Calculated properties

Within HSE06, BBa4O7 in P1 (dopants close together) is found to have a computed widest gap near the Fermi level of 1.723 eV and a computed gap between filled and empty levels of 1.113 eV.

Mn_Sn in pyrite-type tin dioxide in Pa-3 (1/16 substitution) was studied in HSE06, where its computed widest gap near the Fermi level equals 2.916 eV, its computed gap between filled and empty levels equals 2.916 eV, its net spin moment of the cell equals 3 μB and its largest spin moment on one atom equals 2.896 μB. Experiment gives undoped SnO2 (tetragonal, P42/mnm) a band gap of 3.6 eV.

Cd substituting for Al in GdAlO3 perovskite in Pnma (25% Cd) was studied in HSE06, where its computed widest gap near the Fermi level equals 5.495 eV, its computed gap between filled and empty levels equals 0.550 eV, its net spin moment of the cell equals 29 μB and its largest spin moment on one atom equals 6.925 μB. Experiment gives undoped GdAlO3 (Pnma) an optical gap of 7.08 eV (host exciton energy).

Within r²SCAN, Pb6S7Sn in R-3 is found to have a computed widest gap near the Fermi level of 0.469 eV and a computed gap between filled and empty levels of 0.469 eV.

Within HSEsol, O_S in a sheet of BiFS (dopant: O, 25%) is found to have a computed widest gap near the Fermi level of 2.453 eV and a computed gap between filled and empty levels of 2.453 eV.

Within HSE06, Bi_P in chalcopyrite magnesium germanium phosphide (1/20 substitution) is found to have a computed widest gap near the Fermi level of 1.884 eV and a computed gap between filled and empty levels of 1.884 eV. In the lab, undoped MgGeP2 (sphalerite, F-43m) shows a band gap of 2.0 eV.

Hf_Ti in barium orthotitanate in P2_1/c (1/4 substitution) was studied in PBEsol, where its computed widest gap near the Fermi level equals 4.116 eV and its computed gap between filled and empty levels equals 4.116 eV.

O_F in scheelite-type BiF4Li (1/16 substitution) was studied in HSE06, where its computed widest gap near the Fermi level equals 4.091 eV, its computed gap between filled and empty levels equals 1.692 eV, its net spin moment of the cell equals 1 μB and its largest spin moment on one atom equals 0.502 μB.

Within TASK, Se_S (2-fold site) in sodium metathioborate in R-3c (1/24 substitution) is found to have a computed widest gap near the Fermi level of 3.478 eV and a computed gap between filled and empty levels of 3.478 eV.

Within HSE06, a vanadium atom occupying a W lattice site in MoSe2Te2W in P-3m1 (1/6 substitution) is found to have a computed widest gap near the Fermi level of 0.539 eV and a computed gap between filled and empty levels of 0.000 eV.

Hg2SeTe3Zn2 in P-4m2 was studied in HSE06, where its computed widest gap near the Fermi level equals 0.651 eV and its computed gap between filled and empty levels equals 0.651 eV.

Se_Te (site 1 of 2) in ordered Mg0.5Cd0.5Te in Pmc2_1 (dopant: Se, 12.5%) was studied in r²SCAN, where its computed widest gap near the Fermi level equals 1.840 eV and its computed gap between filled and empty levels equals 1.840 eV.

Se_O (site 1 of 2) in CdN3O6Tl in R3 (dopant: Se, 8.33%) was studied in r2SCANh, where its computed widest gap near the Fermi level equals 2.092 eV and its computed gap between filled and empty levels equals 2.092 eV.

Within HSE06, Bi2Te2S in P-1 is found to have a computed widest gap near the Fermi level of 0.537 eV and a computed gap between filled and empty levels of 0.537 eV. In experiments on Bi2Te2S (R-3m), the band gap is 0.22 eV (polycrystal, from the Seebeck coefficient against temperature).

Within HSE06, Cl_Se (site 3 of 3) in ordered CdSe0.75Te0.25 in Pm (1/12 substitution) is found to have a computed widest gap near the Fermi level of 1.127 eV and a computed gap between filled and empty levels of 0.000 eV.

Within r2SCAN+D3(BJ), H_i[0] in F6IrNaRb in P312 (supercell of 27 atoms) is found to have a computed widest gap near the Fermi level of 2.360 eV and a computed gap between filled and empty levels of 0.017 eV.

Within r2SCAN+SOC, AlB2Ga2P5 in Cm is found to have a computed widest gap near the Fermi level of 0.994 eV and a computed gap between filled and empty levels of 0.994 eV.

A neutral S-on-Se antisite (6-fold site) in Cu2HfSSe2 in P-1 (24-atom cell) was studied in r2SCAN50, where its computed widest gap near the Fermi level equals 3.833 eV and its computed gap between filled and empty levels equals 3.833 eV.

Sb_Po in polonium tetraiodide in C2/c (1/8 substitution) was studied in HLE17, where its computed widest gap near the Fermi level equals 1.641 eV and its computed gap between filled and empty levels equals 0.000 eV.

CuNbO3 in P-1 was studied in GW (G₀W₀@r2SCAN), where its computed widest gap near the Fermi level equals 1.937 eV and its computed gap between filled and empty levels equals 1.937 eV. As measured, CuNbO3 (C2/m) has a band gap of 2.0 eV.

Al3As2Ga3P4 in Cm was studied in LDA, where its computed widest gap near the Fermi level equals 1.259 eV and its computed gap between filled and empty levels equals 1.259 eV.

ordered In0.1Al0.9Sb in P1 was studied in HSE06, where its computed widest gap near the Fermi level equals 1.686 eV and its computed gap between filled and empty levels equals 1.686 eV.

Within WC, Cr substituting for Fe in LiFePO4 in Cmcm (1 in 4) (remark: doubtful: the moment doesn't fit the electron count, so bands are partly filled on this k-mesh) is found to have a computed widest gap near the Fermi level of 0.430 eV and a computed gap between filled and empty levels of 0.000 eV.

Within PBEsol, Cd_Al (5-fold site) in andalusite (Al2O5Si) (1/8 substitution) is found to have a computed widest gap near the Fermi level of 3.909 eV and a computed gap between filled and empty levels of 0.137 eV. Measurements on undoped Al2O5Si (andalusite, Pnnm) find a band gap of 9.2 eV (300 K, normal-incidence specular reflectance).